DFT results

Task: estimate the LDA+U result for CdCrF6 (R-3).
Answer: maximum local spin moment 1.734 μ_B

Q: What does DFT-HSE06 give for Ti4Ge3O (Cmmm)?
A: The bulk modulus is 126 GPa.

Q: What does TASK give for ZnIn2GeO6 (R3)?
A: The calculated E_gap is 3.01 eV.

Q: What does r2SCAN+D3(BJ) give for C6H10F6N2Si (P2/c)?
A: The average volume per atom is 9.1 A^3/atom.
As measured, it has a volume of 9.40 Å³/atom (100 K, diffraction).

Task: estimate the DFT-HSE06 result for Fe4Cu3Pt2 (Imm2).
Answer: calculated E_gap 0.00 eV

Q: What does DFT (LDA) give for HfVSn2S8 (P3m1) (+1% biaxial strain in the (0001) plane, other dimensions held)?
A: The electronic density of states near the Fermi level (within about 0.4 eV) is 0.267 states/eV per atom, the degree of spin polarisation around EF is 73.68 % and the maximum local spin moment is 1.129 μ_B.

Task: estimate the DFT-HSE06 result for Y2Co4Si3P (P4mm) (spins alternating (100) planes) (remark: doubtful: a missing or small moment may come from starting with too little spin, or none).
Answer: net spin moment 0.00 μB/atom

Task: estimate the DFT-HSE06 result for CsGaTe2 (Ama2).
Answer: calculated E_gap 2.29 eV

Q: What does DFT-r2SCAN give for LaLuP2 (R-3m) (P2/m order with 50% unlike pairs)?
A: The calculated E_gap is 0.00 eV.

Task: estimate the DFT-HSE06 result for Ba4Ir4Ga2SiGe (I4mm) (at the lattice parameters of Ca4Ir4Ga2SiGe).
Answer: electronic density of states near the Fermi level (within about 0.4 eV) 0.440 states/eV per atom

Q: What does CHGNet 0.3.0 (machine-learned potential) give for beta1-Cu3Al (Fm-3m) (ε_[111] = +0.5%, uniaxial)?
A: The average volume per atom is 12.4 A^3/atom.

Q: What does r2SCAN-L give for Ca3In2O6 (I4/mmm) (at p = 6 GPa)?
A: The onset of the high-absorption region (α ≥ 10/μm) is 4.245 eV, the R(589 nm) is 13.26 %, the real part of the complex refractive index at 589 nm is 2.145, the 589 nm extinction coefficient is 0.001, the real part of the complex refractive index at 193 nm is 2.405 and the 193 nm extinction coefficient is 1.126.

Q: What does SCAN+rVV10 give for NbBAsO (P4/nmm)?
A: The calculated E_gap is 0.00 eV.

Q: What does BEEF-vdW give for Sr2SnO4 (P42/ncm)?
A: The onset of the high-absorption region (α ≥ 10/μm) is 3.734 eV, the R(589 nm) is 12.18 %, the real part of the complex refractive index at 589 nm is 2.072, the 589 nm extinction coefficient is 0.000, the real part of the complex refractive index at 193 nm is 2.225 and the 193 nm extinction coefficient is 0.875.

Q: What does TM give for MoPt5 (P-62m)?
A: The average volume per atom is 15.1 A^3/atom.

Task: estimate the DFT-PBEsol result for Mg4Zn4S7Se (P3m1) (-1.5% isotropic strain within the (10-10) plane).
Answer: strain energy 3.324 meV/atom and mean in-plane stress (negative in compression) -1.595 GPa